compound & symmetry & system & functional & remark & result & experiment \\
\hline
GaInS₂ & P6₃mc, No. 186 & - & PBE+D3(BJ) & - & density 4.332 g/cm3; average nearest-neighbour interatomic distance 2.445 Å; unit-cell parameter a 3.727 Å; unit-cell parameter c 15.84 Å; S-site bond length averaged over the 3 nearest neighbours 2.445 Å & - \\
AlAs₆GaIn₄ & Cm, No. 8 & - & DFT-PBEsol & - & density 5.284 g/cm3; average nearest-neighbour interatomic distance 2.553 Å; unit-cell parameter a 18.34 Å; lattice parameter b 4.207 Å; unit-cell parameter c 8.413 Å; conventional-cell β 103.3 degrees & - \\
Br₂Cu & P4/mmm, No. 123 & - & PBE+D3(BJ) & - & density 4.177 g/cm3; average nearest-neighbour interatomic distance 2.398 Å; unit-cell parameter a 4.797 Å; unit-cell parameter c 3.859 Å; Br-site bond length averaged over the 2 nearest neighbours 2.398 Å & Br2Cu (C2/m): density 4.72 g/cm³ (298 K) \\
GeSiV & I4mm, No. 107 & - & DFT-PBEsol & - & density 6.270 g/cm3; average nearest-neighbour interatomic distance 2.578 Å; unit-cell parameter a 3.176 Å; unit-cell parameter c 7.962 Å; V-site bond length averaged over the 10 nearest neighbours 2.611 Å & - \\
AlN₃Sc₂ & C2/m, No. 12 & - & DFT-PBE & - & density 4.168 g/cm3; average nearest-neighbour interatomic distance 2.158 Å; unit-cell parameter a 16.06 Å; lattice parameter b 3.100 Å; unit-cell parameter c 5.379 Å; conventional-cell β 109.0 degrees & - \\
CdHgMgS₃ & P3m1, No. 156 & - & DFT-PBEsol & - & density 4.950 g/cm3; average nearest-neighbour interatomic distance 2.490 Å; unit-cell parameter a 4.103 Å; unit-cell parameter c 9.973 Å; S-site bond length averaged over the 4 nearest neighbours 2.507 Å & - \\
CdVO3 & Cmmm & - & DFT (r2SCAN) & - & density 4.337 g/cm3; average nearest-neighbour interatomic distance 1.893 Å; unit-cell parameter a 5.249 Å; lattice parameter b 10.21 Å; shortest Cd nearest-neighbor distance 1.958 Å & - \\
S₅Se₃Zr₄ & P3m1, No. 156 & - & PBE+D3(BJ) & - & density 4.663 g/cm3; average nearest-neighbour interatomic distance 2.596 Å; unit-cell parameter a 3.667 Å; unit-cell parameter c 23.30 Å; Zr-site bond length averaged over the 6 nearest neighbours 2.602 Å & - \\
ClGaLiN & R3m, No. 160 & - & PBE+D3(BJ) & - & density 3.973 g/cm3; average nearest-neighbour interatomic distance 2.125 Å; unit-cell parameter a 3.225 Å; unit-cell parameter c 17.55 Å; Ga-site bond length averaged over the 3 nearest neighbours 1.933 Å & - \\
Cu4SeTe3 & P-6m2 & - & DFT-PBEsol & - & density 7.849 g/cm3; average nearest-neighbour interatomic distance 2.631 Å; unit-cell parameter a 4.093 Å; unit-cell parameter c 10.44 Å & - \\
hexagonal TeZn & P6₃mc, No. 186 & - & DFT-PBE & - & density 5.472 g/cm3; average nearest-neighbour interatomic distance 2.668 Å; unit-cell parameter a 4.348 Å; unit-cell parameter c 7.154 Å; Te-site bond length averaged over the 4 nearest neighbours 2.669 Å & a = 4.31, c = 7.09 Å (hexagonal high-temperature form, high-temperature form, above 430 C); TeZn (zincblende, F-43m): density 5.65 g/cm³ (300 K) \\
HgS₂Zn & R3m, No. 160 & - & DFT (LDA) & - & density 6.350 g/cm3; average nearest-neighbour interatomic distance 2.353 Å; unit-cell parameter a 3.916 Å; unit-cell parameter c 19.50 Å; S-site bond length averaged over the 4 nearest neighbours 2.417 Å & - \\
CdPdY & P6̄2m, No. 189 & - & DFT-PBEsol & - & density 8.125 g/cm3; average nearest-neighbour interatomic distance 2.843 Å; unit-cell parameter a 7.514 Å; unit-cell parameter c 3.858 Å; Y-site bond length averaged over the 11 nearest neighbours 3.138 Å & a = 7.56 Å (Guinier powder X-ray diffraction) \\
InN₄Sc₃ & Pm3̄m, No. 221 & - & DFT (LDA) & - & density 5.620 g/cm3; average nearest-neighbour interatomic distance 2.243 Å; unit-cell parameter a 4.487 Å; In-site bond length averaged over the 6 nearest neighbours 2.243 Å & - \\
AlInN₂ & C2/m, No. 12 & - & DFT-PBEsol & - & density 6.686 g/cm3; average nearest-neighbour interatomic distance 2.129 Å; unit-cell parameter a 10.24 Å; lattice parameter b 3.080 Å; unit-cell parameter c 5.432 Å; conventional-cell β 100.1 degrees & - \\
SeTeZn₂ & P4̄m2, No. 115 & - & DFT-PBE & - & density 5.286 g/cm3; average nearest-neighbour interatomic distance 2.553 Å; unit-cell parameter a 4.223 Å; unit-cell parameter c 5.942 Å; Zn-site bond length averaged over the 4 nearest neighbours 2.583 Å & - \\
FeMg₆NiO₈ & Fm3̄m, No. 225 & - & DFT-PBE & not the ground state & density 4.202 g/cm3; average nearest-neighbour interatomic distance 2.113 Å; unit-cell parameter a 8.499 Å; Fe-site bond length averaged over the 6 nearest neighbours 2.093 Å & - \\
AlAs₂B & P6̄2m, No. 189 & - & rev-vdW-DF2 & - & density 3.925 g/cm3; average nearest-neighbour interatomic distance 2.087 Å; unit-cell parameter a 6.534 Å; mean first-shell distance ⟨R⟩ for the As site 2.009 Å & - \\
Mo₂NbTa & Fm3̄m, No. 225 & (001) plane strained biaxially by -3% & DFT-PBEsol & - & density 12.30 g/cm3; average nearest-neighbour interatomic distance 2.735 Å; minimum first-shell distance around Ta 2.735 Å; longest Ta–neighbour distance in the first coordination sphere 2.735 Å; ε⊥ (normal to the (001) plane) 2.671 % & - \\
AlB6P7 & Fmm2 & - & PBE+D3(BJ) & - & density 2.241 g/cm3; average nearest-neighbour interatomic distance 1.872 Å; unit-cell parameter a 6.930 Å; lattice parameter b 23.27 Å; unit-cell parameter c 5.674 Å; mean first-shell distance ⟨R⟩ for the P site 1.861 Å & - \\
CdSe₂Sn & P4mm, No. 99 & - & r²SCAN+rVV10 & - & density 5.935 g/cm3; average nearest-neighbour interatomic distance 2.742 Å; unit-cell parameter a 5.213 Å; unit-cell parameter c 4.006 Å; Se-site bond length averaged over the 4 nearest neighbours 2.800 Å & - \\
CdINZn & R3m, No. 160 & - & DFT-PBE & - & density 6.695 g/cm3; average nearest-neighbour interatomic distance 2.472 Å; unit-cell parameter a 3.611 Å; unit-cell parameter c 21.00 Å; Cd-site bond length averaged over the 3 nearest neighbours 2.547 Å & - \\
Ag₂K₂SeTe & P4mm, No. 99 & - & DFT-PBEsol & - & density 5.124 g/cm3; average nearest-neighbour interatomic distance 2.998 Å; unit-cell parameter a 4.575 Å; unit-cell parameter c 7.750 Å; K-site bond length averaged over the 9 nearest neighbours 3.429 Å & - \\
Al₂BiLaO₆ & I4̄2m, No. 121 & - & DFT-PBE & - & density 7.479 g/cm3; average nearest-neighbour interatomic distance 2.035 Å; unit-cell parameter a 5.367 Å; unit-cell parameter c 7.675 Å; Bi-site bond length averaged over the 4 nearest neighbours 2.477 Å & - \\
Y3InN4 & Pm-3m & - & DFT (LDA) & - & density 6.642 g/cm3; average nearest-neighbour interatomic distance 2.391 Å; unit-cell parameter a 4.783 Å; Y-site bond length averaged over the 6 nearest neighbours 2.391 Å & - \\
GeHf₄Si₃ & Cmmm, No. 65 & - & DFT (LDA) & - & density 10.69 g/cm3; average nearest-neighbour interatomic distance 2.692 Å; unit-cell parameter a 7.692 Å; lattice parameter b 9.297 Å; unit-cell parameter c 3.784 Å; Hf-site bond length averaged over the 12 nearest neighbours 2.904 Å & - \\
IrScSi₃ & I4mm, No. 107 & - & DFT-PBEsol & - & density 6.640 g/cm3; average nearest-neighbour interatomic distance 2.437 Å; unit-cell parameter a 4.057 Å; unit-cell parameter c 9.767 Å; Sc-site bond length averaged over the 17 nearest neighbours 3.155 Å & - \\
Ag₂H₂Pd & I4/mmm, No. 139 & - & DFT-PBEsol & - & density 9.849 g/cm3; average nearest-neighbour interatomic distance 1.848 Å; unit-cell parameter a 3.146 Å; unit-cell parameter c 11.05 Å; Ag-site bond length averaged over the 5 nearest neighbours 2.190 Å & - \\
N₂NbTi & P321, No. 150 & - & DFT-PBEsol & - & density 6.521 g/cm3; average nearest-neighbour interatomic distance 2.041 Å; unit-cell parameter a 5.117 Å; unit-cell parameter c 5.686 Å; mean first-shell distance ⟨R⟩ for the Ti site 2.097 Å & - \\
AuBr₆Cs₂In & Fm3̄m, No. 225 & - & DFT-PBE & - & density 5.026 g/cm3; average nearest-neighbour interatomic distance 3.022 Å; unit-cell parameter a 11.18 Å; Au-site bond length averaged over the 6 nearest neighbours 2.802 Å & - \\
C₂N₃Nb₄Zr & R3m, No. 160 & - & DFT-PBEsol & - & density 7.989 g/cm3; average nearest-neighbour interatomic distance 2.202 Å; unit-cell parameter a 3.143 Å; unit-cell parameter c 38.56 Å; Zr-site bond length averaged over the 6 nearest neighbours 2.276 Å & - \\
Cu₂H₃IO₃ & R3̄m, No. 166 & - & DFT (r2SCAN) & - & density 4.725 g/cm3; average nearest-neighbour interatomic distance 1.369 Å; unit-cell parameter a 7.105 Å; unit-cell parameter c 14.71 Å; I-site bond length averaged over the 3 nearest neighbours 2.331 Å & - \\